Calculated properties

CrAl4 (I4/m, no. 87) | PET-OMat-S (machine-learned potential) | volume 14.6 Å³ per atom
Sr3Ag2Zn2P4 (P-3m1, no. 164), +2.4% (10-10) biaxial strain | PET-OMat-S (machine-learned potential) | volume 23.5 Å³ per atom
In5Ga3P4As4 (Cm, no. 8), +0.5% (010) biaxial strain | DFT-PBEsol | volume 24.8 Å³ per atom
Sr4WSnO8 (P4/mmm, no. 123), uniaxially strained by +1.5% along [100] | DFT-PBEsol | volume 14.5 Å³ per atom
Ga7PAs4Sb2 (R3m) | GFN1-xTB (tight binding) | volume 25.2 Å³ per atom
ordered NbSe0.5S0.5 (Cm, no. 8), -2% (001) biaxial strain | PET-MAD-S 1.6 (machine-learned potential) | volume 16.5 Å³ per atom
BaPbRhGe2 (I4mm, no. 107) | r2SCAN+rVV10 | volume 23.5 Å³ per atom
Ir3Te4 (R-3m, no. 166), +0.8% (11-20) biaxial strain | DFT-r2SCAN | volume 24.1 Å³ per atom
Ge5Si10C (P3m1) | PET-OMAD-S (machine-learned potential) | volume 19.6 Å³ per atom
B4NP2As (P3m1, no. 156), at 7.5 GPa | DFT-r2SCAN | volume 10.4 Å³ per atom
InB3N2P2 (Pmm2, no. 25), -1.5% (010) biaxial strain | r2SCAN+rVV10 | volume 13.7 Å³ per atom
Pt (R-3m, no. 166), +2% (0001) biaxial strain | DFT-PBEsol | volume 15.3 Å³ per atom [measured: unstrained Pt (Fm-3m): volume = 15.08 Å³/atom (diffraction)]
C8H18N2O4 (C2/m, no. 12) | rVV10 | volume 8.1 Å³ per atom [measured: volume = 8.38 Å³/atom (298 K, diffraction)]
BaPbSn2O6 (P4/mmm) | DFT-PBEsol | volume 13.7 Å³ per atom
Ta3W2Mo3 (Pmmm) | MACE-MPA-0 (machine-learned potential) | volume 16.6 Å³ per atom
Ba2AsH (P4/nmm) | DFT-HSE06 | volume 28.6 Å³ per atom
Pt5Ni2 (I4/mmm, no. 139), uniaxially strained by +1% along [110] | MEAM (force field) | volume 13.9 Å³ per atom
In5Te6 (C2/m, no. 12) | HSE12s | volume 30.9 Å³ per atom
AuPTe (Cm, no. 8) | DFT-PBEsol | volume 21.8 Å³ per atom
Pb3MoO6 (C2/m, no. 12) | MS2 | volume 15.1 Å³ per atom
Cd6Hg2Se5Te3 (P3m1, no. 156) | DFT-r2SCAN | volume 31.4 Å³ per atom
Ag2CuIn4 (C2/m), at 1 GPa | DFT-PBEsol | volume 20.2 Å³ per atom
Ti8AgAuIn6 (I4/mmm, no. 139) | DFT-PBEsol | volume 17.9 Å³ per atom
NdCuAl (P-62m) | PET-OMat-S (machine-learned potential) | volume 20.7 Å³ per atom